Calculated properties

We ran r2SCAN+U on CoFeRhO4 (P4122) and found that its volume is 11 Å³/atom.

When Hf1 Ir1 Pt2 (P4/mmm, no. 123) is calculated with r2SCAN meta-GGA, the volume is 16 Å³/atom.

When Fe (P63/mmc) is calculated with r2SCAN meta-GGA, the volume is 12 Å³/atom. In experiments on Fe (Im-3m), the volume is 11.73 Å³/atom (diffraction).

When Cl6 Cs2 Ni1 (Fm-3m, no. 225) is calculated with r2SCAN+U+rVV10, the volume is 28 Å³/atom.

We ran r2SCAN+rVV10 on C10H18AuClCuN4O4 (C2221, no. 20) and found that its volume is 10 Å³/atom.

When Ca1 Lu2 O4 (Cmcm, no. 63) is calculated with r2SCAN meta-GGA, the volume is 13 Å³/atom. As measured, Ca1 Lu2 O4 (Pnma) has a volume of 13.29 Å³/atom (diffraction).

We ran r2SCAN meta-GGA on La4 Ni1 Zn3 (P4/mmm, no. 123) and found that its volume is 25 Å³/atom.

When Mg1 O20 P4 V4 (P-1, no. 2) is calculated with r2SCAN+U, the volume is 11 Å³/atom.

When Ga1 Ni5 Se8 (F-43m, no. 216) is calculated with r2SCAN meta-GGA, the volume is 19 Å³/atom.

When Ba3 O9 Sb2 Zn1 (P-3m1, no. 164) is calculated with r2SCAN meta-GGA, the volume is 14 Å³/atom. Experimentally, Ba3 O9 Sb2 Zn1 (P63/mmc) has a volume of 14.29 Å³/atom (diffraction).

We ran r2SCAN meta-GGA on Ca3In2Ga (P-3m1) and found that its volume is 27 Å³/atom.

We ran r2SCAN+rVV10 on C5H9N9 (P21/m, no. 11) and found that its volume is 9 Å³/atom. When it is measured, the volume is 9.32 Å³/atom (200 K, diffraction).